- hexagonal GaBNP in P-6m2, hexagonal: PBE+D3(BJ) volume 14.9 Å³ per atom
- orthorhombic SiO2 (silica) in Ima2, orthorhombic, (001) biaxial strain, ε = +1.5%: DFT (PBEsol) (remark: doubtful) lattice constant a 10.14 Å, lattice constant b 8.645 Å, lattice constant c 5.127 Å
- trigonal Nb2SSe2Te in P3m1, trigonal, P3m1-ordered, unlike-pair fraction 8%: r2SCAN+D3(BJ) computed band gap 0.00 eV
- cubic V3CdN in Pm-3m, cubic: DFT (PBE) (remark: doubtful) magnetic moment 0.26 μB per atom
- LaNi2Ge2 in I4/mmm: rVV10 volume 18.2 Å³ per atom
- YbPd2Pb2 in I4/mmm, at 1.5 GPa: DFT (PBEsol) change in volume -1.946 %
- Mg2SnSiN4 in I-42m: MACE-MPA-0 (machine-learned potential) volume 12.4 Å³ per atom
- tetragonal PtNi3Ge2Si2 in P4mm, tetragonal: SevenNet-l3i5 (machine-learned potential) volume 13.3 Å³ per atom
- cubic germanium telluride: DFT-LDA bulk modulus 60 GPa; vs measured: GeTe (rhombohedral, R3m): bulk modulus = 38.7 GPa (ceramic, 300 K, derived from ultrasonic sound velocities)
- cubic Cu3Ga in Pm-3m, cubic: DFT (PBEsol) density 8.971 g/cm³, mean distance to the nearest neighbour 2.573 Å, lattice constant a 3.639 Å, mean distance from the Cu site to its 12 nearest neighbours 2.573 Å
- In2Al5P2As5 in R3m: PBE+D3 hole mass (harmonic mean over directions) 0.215 m_e
- tetragonal K3Cl2Br in I4/mmm, tetragonal, under uniaxial strain of +3% in the [110] direction, other dimensions fixed: DFT (PBEsol) (remark: without LO-TO splitting) highest zone-center phonon 145 cm⁻¹
- monoclinic Pb2SSe in C2/m, monoclinic: DFT (PBEsol) volume 27.0 Å³ per atom
- PbAs2Se2Te2 in R-3m: DFT-LDA (remark: without LO-TO splitting) highest zone-center phonon 216 cm⁻¹
- Al2SbAs in P-4m2: PET-OMat-S (machine-learned potential) volume 26.7 Å³ per atom
- rhombohedral In2S3 (indium sulfide) in R-3c, rhombohedral: HSEsol computed band gap 1.12 eV; vs measured: In2S3 (I41/amd): band gap = 2.12 eV (powder, optical characterisation)